First-principles data

HSE06 gives K6O2Se in P-31m a computed band gap of 1.96 eV.

rev-vdW-DF2 gives ZrMo2O8 in C2/m a computed band gap of 3.12 eV.

r²SCAN gives SrPbTi2S6 in P21/m a computed band gap of 0.58 eV.

G0W0 with spin-orbit coupling gives Cs3Li2ScCl2F6 in P-3m1 a computed band gap of 8.74 eV.

TASK predicts that Be5ZnAs2Se3 in I-4m2 has a computed band gap of 1.96 eV.

HSE06 gives NaBi2Sb3O11 in Pn-3 a computed band gap of 4.23 eV.

r²SCAN gives Gd2Y2O4TeCl2 in I4/mmm a computed band gap of 1.84 eV.

In experiments on ZnSnO3 (R-3), the band gap is 3.7 eV (powder, optical absorption). HSE06 predicts that ilmenite-type zinc metastannate in R-3 has a computed band gap of 3.40 eV.

Experimentally, MgZn2O3 (alloy, P63mc) has a band gap of 3.99 eV (film, optical transmission). G0W0 with spin-orbit coupling predicts that MgZn2O3 in P63mc has a computed band gap of 3.71 eV.

HSE06 predicts that Be5Si2N6 in C2 has a computed band gap of 4.15 eV.

HSE06 predicts that MgHf2N2S2 in R-3m has a computed band gap of 2.54 eV.

r²SCAN gives Hf4B2N3 in P-3m1 a computed band gap of 0.00 eV.

When NaNO2 (Imm2) is measured, the optical gap is 3.14 eV (293.15 K, optical absorption edge). r²SCAN+rVV10 gives ferroelectric sodium nitrite a computed band gap of 2.81 eV.

r²SCANh predicts that Cs3LuHf2Ge3TeO16 in Cm has a computed band gap of 4.98 eV.

r²SCANh predicts that NaCaBiTi3O3F12 in Cc has a computed band gap of 5.01 eV.

HSE06 gives ErCl3 in C2/m (remark: 4f levels left out) a computed band gap of 6.23 eV.